DFT results

When Ta4CuPtAl4 [Amm2] is calculated with HSE06, the lowest zone-centre optic mode frequency (negative when imaginary) is 85.11 cm⁻¹.
We ran MACE-MPA-0 (machine-learned potential) on Ba6MgZnSe8 [R32] and found that its lowest zone-centre optic mode frequency (negative when imaginary) is 47.89 cm⁻¹.
When body-centered tetragonal ZnO is calculated with PBEsol, the lowest zone-centre optic mode frequency (negative when imaginary) is 48.06 cm⁻¹.
We ran PBEsol on Cd4 Mg1 Se1 Te4 [R3m] and found that its lowest zone-centre optic mode frequency (negative when imaginary) is 20.54 cm⁻¹.
We ran HSE06 on C1 O1 Zr2 [P4/mmm] and found that its lowest zone-centre optic mode frequency (negative when imaginary) is 191.2 cm⁻¹.
When Ag1 Ga2 Li1 S4 [I-42m] is calculated with PBEsol, the lowest zone-centre optic mode frequency (negative when imaginary) is 60.11 cm⁻¹.
When F2 Rb1 [I4/mmm] is calculated with PET-OMat-S (machine-learned potential), the lowest zone-centre optic mode frequency (negative when imaginary) is 82.55 cm⁻¹.
When Li3 Sb1 [Fm-3m] (+2.4% shear strain between [110] and [001]) is calculated with HSE06, the lowest zone-centre optic mode frequency (negative when imaginary) is 157.1 cm⁻¹.
When Au1 Ca3 N1 [Pm-3m] is calculated with SOGGA, the lowest zone-centre optic mode frequency (negative when imaginary) is 72.91 cm⁻¹.
When KAg3Se2 [P-3m1] is calculated with PBEsol, the lowest zone-centre optic mode frequency (negative when imaginary) is 43.60 cm⁻¹, the ε∞ (isotropic average) is 6.042, the directionally averaged lattice thermal conductivity κL at 300 K is 0.555 W/(m·K), the lattice thermal conductivity κ⊥ (normal to c) at 300 K is 0.723 W/(m·K), the lattice thermal conductivity κL along c at 300 K is 0.220 W/(m·K) and the direction-averaged lattice contribution to the thermal conductivity at 300 K with every element isotopically pure is 0.557 W/(m·K). In experiments on KAg3Se2 (C2/m), the thermal conductivity is 0.4 W/(m K) (295 K, approximate value from the abstract).
We ran PBEsol on Cu2 Fe1 Ga4 [I4/mmm] (on the lattice of FeCu2Al4) and found that its lowest zone-centre optic mode frequency (negative when imaginary) is 66.81 cm⁻¹.
When ilmenite-type ZnSiO3 [R-3] (-2.25% uniaxial strain along [1-100], other dimensions held) is calculated with HSE06, the lowest zone-centre optic mode frequency (negative when imaginary) is 152.4 cm⁻¹.
When Al1 Ga3 La4 [Cm] (+2% biaxial strain in the (001) plane, other dimensions held) is calculated with PBEsol, the lowest zone-centre optic mode frequency (negative when imaginary) is 59.96 cm⁻¹.
When KAgZn3O4 [Cm] is calculated with r²SCAN, the lowest zone-centre optic mode frequency (negative when imaginary) is -41.92 cm⁻¹.
We ran rigid-ion Morse (force field) on A-type Gd2O3 (+1.12% shear strain between [1-100] and [0001]) and found that its lowest zone-centre optic mode frequency (negative when imaginary) is 88.52 cm⁻¹.
We ran SevenNet-0 (machine-learned potential) on Fe4ZrSi3 [P4/mmm] and found that its lowest zone-centre optic mode frequency (negative when imaginary) is 88.58 cm⁻¹.